Computed values

Calculations on HfNb2Te9 (P21/m, monoclinic) with optB86b-vdW yield a density of 7.58 g/cm³, an energy above competing phases of 40 meV/atom and a states at Fermi level of 0.34 per eV per atom. Calculations on HfO4Pb (Cmmm, orthorhombic) with r²SCAN+rVV10 yield an energy of formation of -2.42 eV per atom. With the study of a defect in HSE06 (on r²SCAN's structures), we obtain for a Ca-for-Na substitution in Na2O7W2 (Cmce, orthorhombic) a defect's donor level by HSE06, below the conduction-band bottom of 0.69 eV and a defect's deepest level by HSE06, from the nearer band edge of 0.69 eV. Calculations on the Al4Hg (001) surface (P21/m, monoclinic) with DFT (r2SCAN) yield a surface energy of 0.31 J/m². Calculations on MoO7Zr2 (P21/c, monoclinic) with DFT (r2SCAN) yield a calculated least direct gap of 2.90 eV. Calculations on PbFe7(SO4)8(OH)7·H2O (P1, triclinic) with r²SCAN+U+rVV10 yield an energy of formation of -1.50 eV per atom. With r²SCAN+rVV10, we obtain for K5TlBi4Se2S8 (R-3m) an energy of formation of -0.91 eV per atom. With the study of doping limits (r²SCAN, against HSE06's band edges), we obtain for CaO2 (C2/c, monoclinic) a p-type doping limit above the valence-band top of -0.64 eV and a n-type doping limit below the conduction-band bottom of 2.69 eV. With DFT (r2SCAN), we obtain for CuPt7Y6 (R-3, rhombohedral) a density of 11.41 g/cm³, an energy above competing phases of 56 meV/atom, a cohesive energy of 6.05 eV/atom and a states at Fermi level of 0.52 per eV per atom. With DFT (PBEsol), we obtain for Zr4Al2N (Pmma) an energy of formation of -0.72 eV per atom. Calculations on BBa2BrO3 (P-3m1, trigonal) with an estimate of Ce³⁺'s light (r²SCAN+U ΔSCF and a learned potential's force constants) yield an estimated Stokes shift of Ce³⁺ of 0.11 eV and an estimated width of each of Ce³⁺'s two emission bands at 300 K of 141 meV. Calculations on Al4SiC4 (Pnnm) with DFT (r2SCAN) yield a volume of 11.1 Å³ per atom. In experiments on Al4SiC4 (P63mc), the volume is 11.20 Å³/atom (298 K, diffraction).